| crystal | space group | case | observed | theory | remark | result |
|---|---|---|---|---|---|---|
| AuIn | P4/mmm | - | - | LDA | - | electronic density of states near the Fermi level (within about 0.2 eV) 0.304 states/eV per atom; average electron speed at the Fermi level 11.92 10⁵ m/s |
| h-BN | P6₃/mmc | (0001) plane strained biaxially by -2% | unstrained BN (hexagonal (α-BN), P63/mmc): band gap = 6.0 eV (approximate) | PBE | - | theoretical energy gap 3.59 eV |
| TiNb2N3 | C2/m | -1.2% biaxial strain in the (001) plane | - | PBE | - | electronic density of states near the Fermi level (within about 0.4 eV) 0.434 states/eV per atom; E_strained − E_unstrained 4.363 meV per atom; mean in-plane stress σ_∥ (positive = tensile) -5.536 GPa |
| BiRuO₃ | P4mm | - | - | rev-vdW-DF2 | - | lattice parameter along the a axis 4.067 Å; cell length c 3.881 Å; theoretical density 9.264 g/cm3; mean NN distance 2.073 Å; shortest Ru nearest-neighbour distance 1.932 Å; longest Ru bond length in the first coordination shell 2.056 Å |
| Cu2CdO4 | R3m | - | - | SevenNet-0 (machine-learned potential) | without LO-TO splitting | highest-frequency Γ mode without LO–TO splitting 555 1/cm |
| rock-salt GeSe | Fm3̄m | P = 1 GPa | GeSe (Pnma) at ambient pressure: volume = 22.57 Å³/atom (diffraction) | r²SCAN | - | volume 21.8 Å³ per atom |
| TiO₂ (anatase) | - | - | band gap = 3.2 eV (anatase) | AM05 | - | theoretical energy gap 2.05 eV |
| ordered HfGe₀.₅Si₁.₅ | C2 | - | - | PBE | doubtful: it includes the strain energy of another functional's geometry | formation enthalpy -0.47 eV per atom |